{"formula": "cubic O3SrZr", "xc": "PBEsol", "calculated smallest direct gap [eV]": 3.526}
{"formula": "SiSn", "sg": "R-3m", "xc": "PBEsol", "calculated smallest direct gap [eV]": 0.445}
{"formula": "Al2In3P5", "sg": "I-4m2", "case": "-1% biaxial strain parallel to (001)", "xc": "r²SCAN+D4", "calculated smallest direct gap [eV]": 1.687, "experiment": "Al2In3P5 (alloy, P63mc): band gap = 2.23 eV (nanostructure, 300 K, photoluminescence)"}
{"formula": "GaN5Sc3Y", "sg": "R3m", "xc": "PBE", "calculated smallest direct gap [eV]": 1.252}
{"formula": "GeO8Si3", "sg": "C2", "case": "pressurized to 12 GPa", "xc": "HSE06@PBE", "calculated smallest direct gap [eV]": 6.766}
{"formula": "AlInO3", "sg": "R3c", "case": "+0.5% biaxial strain parallel to (10-10)", "xc": "GW (G₀W₀@PBEsol)", "calculated smallest direct gap [eV]": 3.809}
{"formula": "ClIn5S5", "sg": "P21/m", "case": "+2.25% biaxial strain parallel to (001)", "xc": "PBE", "calculated smallest direct gap [eV]": 1.253}
{"formula": "HfZrO4", "sg": "Pc", "case": "-1.6% uniaxial strain along [001]", "xc": "PBEsol", "calculated smallest direct gap [eV]": 4.186}
{"formula": "Cd4S3Te", "sg": "P3m1", "case": "-1.2% biaxial strain parallel to (0001)", "xc": "PBEsol0", "calculated smallest direct gap [eV]": 0.985}
{"formula": "Ge3Si2Sn", "sg": "I-4m2", "xc": "HSE06", "calculated smallest direct gap [eV]": 0.842}
{"formula": "Hf2Zr3O10", "sg": "I4/mmm", "case": "-1.5% biaxial strain in the (001) plane", "xc": "PBE", "calculated smallest direct gap [eV]": 3.499}
{"formula": "C2O6Sn", "sg": "C222", "xc": "HSE06@PBE", "calculated smallest direct gap [eV]": 4.015}
{"formula": "Cl6CsRbTlY", "sg": "F-43m", "case": "in the unit cell of CsRbScTlCl6", "xc": "WC", "calculated smallest direct gap [eV]": 3.487}
{"formula": "La4OS5", "sg": "Cm", "case": "-1.2% biaxial strain parallel to (001)", "xc": "HSE06@PBE", "calculated smallest direct gap [eV]": 3.638}
{"formula": "w-BN", "sg": "P63mc", "xc": "HSE06@PBE", "calculated smallest direct gap [eV]": 9.915, "experiment": "BN (hexagonal (layered), P63/mmc): smallest direct gap = 6.42 eV (film, 300 K, photocurrent excitation spectroscopy)"}
{"formula": "HfO8Si2Sn", "sg": "C2", "xc": "PBE", "calculated smallest direct gap [eV]": 3.383}
{"formula": "Y6GaAlN8", "sg": "P3m1", "xc": "PBEsol", "calculated smallest direct gap [eV]": 1.099}
{"formula": "Ga3AlN4", "sg": "Amm2", "case": "+1% uniaxial strain along [010]", "xc": "HSE06@PBE", "calculated smallest direct gap [eV]": 3.486, "experiment": "Ga3AlN4 (alloy, P63mc): band gap = 3.95 eV (film, 106 nm, 300 K, spectroscopic ellipsometry)"}
{"formula": "GeO8Si2Sn", "sg": "P1", "case": "-0.75% uniaxial deformation along [001]", "xc": "PBE", "calculated smallest direct gap [eV]": 3.314}
{"formula": "Al2S3", "sg": "R-3c", "xc": "GW (G₀W₀@PBE)", "calculated smallest direct gap [eV]": 3.861, "experiment": "Al2S3 (P61): band gap = 4.1 eV"}
{"formula": "InN", "sg": "F-43m", "xc": "HSE06", "calculated smallest direct gap [eV]": 0.359, "experiment": "band gap = 0.61 eV (zincblende, direct)"}
{"formula": "BrLi", "sg": "P63/mmc", "xc": "GW (G₀W₀@PBE)", "calculated smallest direct gap [eV]": 7.025, "experiment": "BrLi (rock salt, Fm-3m): band gap = 7.6 eV (mostly low-temperature values)"}
{"formula": "CaMg2Bi2", "sg": "P-3m1", "case": "+3% uniaxial strain along [0001], other dimensions held", "xc": "GW (G₀W₀@PBE)", "calculated smallest direct gap [eV]": 1.008}
{"formula": "2H-CSi", "sg": "P63mc", "case": "hexagonal wurtzite as starting point", "xc": "GW (G₀W₀@PBE)", "calculated smallest direct gap [eV]": 4.931, "experiment": "CSi (3C, F-43m): smallest direct gap = 6.0 eV (298 K)"}
{"formula": "InN2Sc", "sg": "Cm", "case": "-3.6% uniaxial deformation along [100]", "xc": "PBEsol", "calculated smallest direct gap [eV]": 0.990}
{"formula": "zinc-blende CSn", "xc": "GW (G₀W₀@PBE)", "calculated smallest direct gap [eV]": 1.131}
{"formula": "Ge7Si", "sg": "P3m1", "case": "+1% biaxial strain parallel to (0001)", "xc": "r²SCAN", "remark": "doubtful: the gap is so narrow that the bands may be crossed or inverted", "calculated smallest direct gap [eV]": 0.022}
{"formula": "Ge5N8Sn", "sg": "F-43m", "case": "+1.6% strain along the [001] axis, no transverse cell relaxation", "xc": "HSE06@PBE", "calculated smallest direct gap [eV]": 2.332}
{"formula": "O9Pb3SnTi2", "sg": "P4/mmm", "xc": "PBE0", "calculated smallest direct gap [eV]": 3.710}
{"formula": "Ga4Al4P7As", "sg": "P3m1", "case": "+1% uniaxial strain along [0001], other dimensions held", "xc": "PBE0@PBE", "calculated smallest direct gap [eV]": 2.768}
{"formula": "Ge3Si", "sg": "Cm", "xc": "HSEsol", "calculated smallest direct gap [eV]": 1.038}
{"formula": "KNaO", "sg": "F-43m", "xc": "HSE06@PBE", "calculated smallest direct gap [eV]": 3.338}